Relaxed structures from a DFT study of anatase TiO2 (I41/amd) with H on 1.56% of the O sites (9.1×10²⁰ cm⁻³); periodic array of neutral dopants, at the undoped r2SCAN lattice

They can include metastable forms, forms that only their symmetry keeps from distorting, and reference structures, such as a clean host or a free molecule. Many lattices were held, and may come from another functional.

A doped cell (1 H, 63 O and 32 Ti atoms), relaxed in r2SCAN on the undoped crystal's lattice:
96
Lattice="-7.5551 -7.5551 0 7.5551 -7.5551 0 0 -7.5551 9.58" pbc="T T T"
O -0.001 -14.166 0.795
O -3.778 -10.389 0.779
O -0.024 -10.388 0.784
H 3.777 -10.389 0.802
O -3.778 -6.613 0.805
O 0 -6.611 0.795
O 3.778 -6.61 0.805
O 0.023 -2.833 0.784
Ti -3.777 -12.251 1.205
Ti 0 -12.274 1.19
Ti -3.777 -8.527 1.204
Ti -0.001 -8.502 1.19
Ti 3.779 -8.416 1.213
Ti -3.776 -4.806 1.212
Ti 0.002 -4.72 1.19
Ti 0.002 -0.947 1.19
O -1.89 -12.276 1.6
O 1.903 -12.208 1.589
O 1.903 -8.569 1.589
O 5.652 -8.568 1.589
O -5.665 -8.5 1.598
O -1.891 -8.499 1.599
O -1.903 -4.654 1.589
O 1.891 -4.72 1.599
O -0.005 -16.036 3.176
O -3.777 -12.257 3.181
O 0.006 -12.294 3.177
O 3.778 -12.255 3.186
O -3.778 -8.518 3.181
O 0.006 -8.482 3.177
O 3.778 -8.52 3.185
O -0.005 -4.74 3.176
Ti 1.885 -16.051 3.586
Ti -1.885 -12.281 3.586
Ti 1.886 -12.272 3.596
Ti 5.67 -12.272 3.596
Ti -1.886 -8.497 3.586
Ti 1.885 -8.505 3.596
Ti 5.669 -8.505 3.596
Ti 1.885 -4.726 3.586
O -1.903 -14.168 3.993
O 1.905 -14.163 3.993
O -5.686 -10.388 3.993
O -1.868 -10.388 3.993
O 1.875 -10.388 4.005
O 5.682 -10.388 4.004
O -1.903 -6.609 3.993
O 1.904 -6.613 3.993
O -1.892 -16.052 5.58
O 1.888 -16.056 5.573
O -5.667 -12.276 5.573
O -1.887 -12.277 5.575
O 1.893 -12.28 5.581
O 5.663 -12.28 5.58
O -1.887 -8.501 5.574
O 1.893 -8.496 5.581
Ti 1.857 -17.943 5.971
Ti -1.884 -14.162 5.984
Ti 1.885 -14.169 5.983
Ti -1.855 -10.389 5.971
Ti 1.892 -10.388 5.984
Ti 5.665 -10.388 5.983
Ti -1.884 -6.615 5.983
Ti 1.885 -6.607 5.984
O -0.004 -17.944 6.387
O -3.777 -14.154 6.406
O 0.001 -14.167 6.394
O 3.778 -14.179 6.405
O -3.777 -10.389 6.389
O 0.005 -10.388 6.387
O 3.778 -10.389 6.389
O 0 -6.611 6.394
O -1.892 -17.945 7.971
O 1.883 -17.945 7.973
O 1.894 -14.195 7.98
O 5.662 -14.194 7.979
O -5.661 -14.138 7.98
O -1.893 -14.138 7.98
O -1.882 -10.39 7.973
O 1.893 -10.389 7.971
Ti -3.778 -10.389 8.291
Ti -0.007 -17.944 8.386
Ti -3.778 -14.17 8.368
Ti 0.001 -14.166 8.383
Ti 3.778 -14.164 8.368
Ti 0.007 -10.389 8.386
Ti 3.778 -10.389 8.364
Ti 0 -6.612 8.383
O -0.011 -19.834 8.786
O -0.012 -16.054 8.785
O -3.777 -16.041 8.785
O 0.012 -12.279 8.785
O 3.778 -12.293 8.784
O 0.012 -8.498 8.785
O 3.778 -16.118 8.857
O -3.778 -12.215 8.858
